DFT results

The (11-20) surface of CdInAlO4 in R3m (8.4 Å film) was studied in RPBE, where its ionization potential equals 5.7 eV.

Within r2SCAN+D3(BJ), a neutral native Ca interstitial in Ca₂Ge in Fm-3m (48 atoms/cell) (remark: doubtful: the moment doesn't fit the electron count, so bands are partly filled on this k-mesh) is found to have a net spin moment of the cell of 1.25 μB and a largest spin moment on one atom of 0.025 μB.

Within optB86b-vdW, the neutral Bi vacancy in Bi₂O₂Se in I4/mmm (25 atoms/cell) (remark: doubtful: the moment doesn't fit the electron count, so bands are partly filled on this k-mesh) is found to have a net spin moment of the cell of 1.267 μB and a largest spin moment on one atom of 0.130 μB.

A (001) slab of cubic TiC (t_film = 4.3 Å) was studied in DFT-r2SCAN, where its density of states within about 0.2 eV of the Fermi level equals 0.147 states/eV per atom.

A (010) slab of AlGaSb₂ in Cm (t_film = 8.2 Å) was studied in DFT-PBEsol, where its density of states within about 0.2 eV of the Fermi level equals 0.333 states/eV per atom.

Within DFT (LDA), Zr₂N in P4₂/mnm is found to have a density of states within about 0.2 eV of the Fermi level of 0.527 states/eV per atom.

The (010) surface of Ni2GeSi in Pmn21 (10.7 Å film) was studied in WC, where its work function equals 4.7 eV.

Within DFT-PBE, NiCo₂Si₆ in I4/mmm is found to have a lattice constant a of 3.798 Å, a lattice constant c of 16.14 Å, a density of 4.923 g/cm³, a mean distance to the nearest neighbour of 2.314 Å and a shortest distance between two atoms of 2.301 Å.

W₃VGe₂Si₆ in C2/m was studied in PET-OMAD-S (machine-learned potential), where its shear modulus (Hill average) equals 155.1 GPa and its Young's modulus (Hill average) equals 369.1 GPa.

Within DFT-PBE, C49-TiSi₂ is found to have a volume of 14 Å³ per atom. In the lab, TiSi2 (Fddd) shows a volume of 14.14 Å³/atom (diffraction).

Neutral As on the Ag site in Ag₃Ca₃PAs₂ in P3 (27-atom supercell, referenced to the pure elements) was studied in PET-OMat-S (machine-learned potential), where its defect formation energy equals 1.2 eV.

Within HSE06@PBE, Li3GaAlInO6 in Cm is found to have a theoretical band gap of 5.0 eV.

Within r2SCAN+rVV10, a Pb-for-Ti substitution in TiNaO₂ in R3m (sublattice concentration 1/7) is found to have a substitution energy of 5.7 eV.

Fe2CoNi in Pmmm was studied in EAM (force field), where its bulk modulus equals 140 GPa.

A Pb-for-Ga substitution in GaIn₃P₄ in P-43m (sublattice concentration 1/4) was studied in DFT-PBEsol, where its substitution energy equals 1.7 eV.

Within PBE+D3(BJ), a neutral Br vacancy in ZrNBr in Pmmn (24-atom cell) (remark: doubtful: the moment doesn't fit the electron count, so bands are partly filled on this k-mesh) is found to have a net spin moment of the cell of 0.777 μB and a largest spin moment on one atom of 0.107 μB.

Within DFT-r2SCAN, RhLaGe₃ in I4mm is found to have a lattice constant a of 4.433 Å, a lattice constant c of 10.09 Å, a density of 7.696 g/cm³, a mean distance to the nearest neighbour of 2.589 Å and a shortest distance between two atoms of 2.409 Å. In experiments on it, a = 4.419, c = 10.049 Å (body-centred tetragonal, non-centrosymmetric, 300 K, powder XRD).

Within PBE+D3(BJ), the neutral Ga vacancy in GaSBr in Pmmn (24 atoms/cell) is found to have a mean outward shift of the defect site's first shell of neighbours of 0.090 Å and a largest shift of a host atom of 1.275 Å.

AuSrSi₃ in I4mm was studied in RPBE, where its density of states within about 0.4 eV of the Fermi level equals 0.282 states/eV per atom.

Within DFT-PBEsol, a neutral Ru-on-Si antisite in Ru2HgSi in P4/mmm (32-atom cell) is found to have a mean outward shift of the defect site's first shell of neighbours of 0.088 Å and a largest shift of a host atom of 0.089 Å.

Na₂Cs₂TeS in P4mm was studied in DFT-PBE, where its lattice constant a equals 5.085 Å and its lattice constant c equals 8.391 Å.

Within RPBE, a Hf-for-Zr substitution (site 2 of 3) in Mo₂WZr₃N₆ in R3 (with 16.7% hafnium) is found to have a density of states within about 0.4 eV of the Fermi level of 0.260 states/eV per atom.

A (11-20) slab of CuPt-ordered Ga₂AsSb in R3m (t_film = 10.4 Å) was studied in revPBE, where its theoretical band gap equals 0.6 eV. When bulk GaAs0.5Sb0.5 (alloy, F-43m) is measured, the band gap is 0.81 eV.

A Ge-for-As substitution (site 1 of 4) in Ga₂NAs in P3m1 (with 25% germanium) was studied in DFT-r2SCAN, where its density of states within about 0.4 eV of the Fermi level equals 0.129 states/eV per atom.

Within rev-vdW-DF2, a 2D sheet of SnGe₅S₃Se₃ (remark: doubtful: the k-points may have missed a band edge, or a crossing of bands) is found to have an electron affinity of 3.5 eV.

Within DFT-PBEsol, Hf2ZrMoPb2 in Immm (remark: without LO-TO splitting) is found to have a top optical phonon of 226 cm⁻¹.

Within DFT-PBEsol, a Cl-for-O substitution (site 3 of 4) in Ti₃HfO₈ in P2/m (with 6.25% chlorine) is found to have a lattice constant a of 4.773 Å, a lattice constant b of 3.042 Å, a lattice constant c of 9.442 Å, a mean distance from the doped site to its 3 nearest neighbours of 2.365 Å and a change in volume per atom of 5.293 %.

Within DFT-PBEsol, the (010) surface of SiO2 in Cc (13.1 Å film) is found to have an ionization potential of 6.5 eV. In experiments on SiO2 (amorphous), the ionisation energy is 9.4 eV.

Within r2SCAN+D3(BJ)-ATM, W2MoSi6 in C222 is found to have a volume of 13 Å³ per atom.

A 2D sheet of BiSbSTe₂ in R3m (3 monolayers) was studied in PBE+D3(BJ) (remark: doubtful), where its electron affinity equals 4.0 eV.

ZnCdMg₂O₄ in P4/mmm was studied in PBE+U (remark: doubtful: the gap is so narrow that the bands may be inverted), where its hole mass (harmonic mean over directions) equals 0.684 m_e.

Within DFT-r2SCAN, a Li-for-Cu substitution in 3R-AlCuO₂ (sublattice concentration 1/7) is found to have a theoretical widest gap near the Fermi level of 2.418 eV and a theoretical gap between filled and empty levels of 2.418 eV.